compound, symmetry, case, functional, volume [Å³ per atom], measured
M'-TaYO4, P2/c, -, r2SCAN meta-GGA, 12, volume 12.25 Å³/atom (diffraction)
Mo2W, P-3m1, -0.5% biaxial strain in the (0001) plane, EAM (force field), 16, -